Calculations on monoclinic AlGa4In3As8 (Pm) (-1% biaxial strain in the (010) plane) with PET-OMat-S (machine-learned potential) yield a volume of 25.6 Å³/atom.
With DFT-r2SCAN, we obtain for hexagonal Au2BaGe (P63/mmc) a volume of 25.9 Å³/atom.
With DFT-PBEsol, we obtain for tetragonal Pd5Mn3 (P4/mmm) (spins alternating (110) planes) a magnetic moment of 0.00 μB/atom.
With DFT-r2SCAN, we obtain for orthorhombic FeNb2Ta3 (Cmmm) (spins ferromagnetic) a lattice constant a of 4.548 Å, a lattice constant b of 13.68 Å, a lattice constant c of 3.256 Å, a density of 12.86 g/cm³ and a mean distance to the nearest neighbour of 2.753 Å.
With PBEsol+DMFT, we obtain for FeNiSi (P63/mmc) a calculated band gap of 0.00 eV.
With rVV10, we obtain for monoclinic SnPdSe4 (P21/c) a formation energy of -0.22 eV/atom.
With MACE-MPA-0 (machine-learned potential), we obtain for Cs4MoS4 (P-43m) a volume of 40.0 Å³/atom.
With r2SCAN+D3(BJ), we obtain for tetragonal carbon ditelluride (CTe2) (P42/mnm) an electron effective mass of 0.59 m_e.
With DFT-HSE06, we obtain for orthorhombic Ni4PtFe2 (Imm2) a density of states within about 0.2 eV of the Fermi level of 0.374 states/eV per atom, a spin polarisation near the Fermi level of -47.13 % and a largest spin moment on one atom of 3.370 μB.
With DFT (LDA), we obtain for monoclinic C5FeO5 (C2/c) (-1% biaxial strain in the (001) plane) (remark: doubtful) a hole mass (harmonic mean over directions) of 6.223 m_e.
With HSEsol, we obtain for NbS (P-6m2) (-1% biaxial strain in the (10-10) plane) a calculated band gap of 0.00 eV.
With DFT-PBEsol, we obtain for orthorhombic AlGa2PAs2 (Imm2) (-1% biaxial strain in the (010) plane) a lowest optical phonon at the zone centre (negative if imaginary) of 70.77 cm⁻¹.
With DFT-PBEsol, we obtain for monoclinic CdV (P21/m) a volume of 16.7 Å³/atom.
With HSE03, we obtain for tetragonal PdRu3Hf8 (P4/mmm) a calculated band gap of 0.00 eV.
Calculations on rhombohedral Al4Ni2RhIr (R-3m) with AM05 yield a density of states within about 0.2 eV of the Fermi level of 0.560 states/eV per atom.
With DFT-r2SCAN, we obtain for trigonal Pb4Ni3Pt2 (P3m1) a lattice constant a of 4.324 Å, a lattice constant c of 10.56 Å, a density of 13.55 g/cm³, a mean distance to the nearest neighbour of 2.637 Å, a shortest distance from Ni to its first shell of neighbours of 2.503 Å and a longest distance from Ni to its first shell of neighbours of 2.863 Å.
Calculations on Ru2NiAl3 (P4/mmm) (+0.8% uniaxial strain along [001]) with MACE-MPA-0 (machine-learned potential) yield an energy relative to the unstrained cell of 0.736 meV/atom and a uniaxial stress, positive in tension of 2.220 GPa.
With MS-PBEl, we obtain for orthorhombic SnAu2Sb (Imma) (remark: doubtful: it includes the strain energy of another functional's geometry) an energy relative to the R-3m order of 1.740 meV/atom.
Calculations on tetragonal NiLaO2 (P4/mmm) (at 10 GPa) with PBEsol+U yield a volume of 12.0 Å³/atom.
Calculations on tetragonal NiSr2H4 (I4/mmm) with DFT-HSE06 yield a calculated band gap of 0.58 eV.
With HSE06+D3(BJ), we obtain for trigonal SnHf2Se3Te3 (P3m1) (remark: doubtful: the average over energy may be far from the value at the Fermi level itself, and can even change the other way) a density of states within about 0.2 eV of the Fermi level of 0.108 states/eV per atom.
Calculations on pyrochlore bismuth iridate (+1.6% uniaxial strain along [111], other dimensions held) with DFT-PBEsol yield a calculated band gap of 0.00 eV. Experimentally, unstrained Bi2Ir2O7 (Fd-3m) has a band gap of 0 eV (a metal, no gap).
Calculations on rhombohedral antimony telluride (Sb2Te3) (R-3c) with PET-MAD-S 1.6 (machine-learned potential) yield a volume of 36.5 Å³/atom. In experiments on Sb2Te3 (R-3m), the volume is 31.97 Å³/atom (302 K, diffraction).
With r2SCAN+rVV10, we obtain for MnRuSe2 (P-4m2) (remark: doubtful) a magnetic moment of 0.51 μB/atom.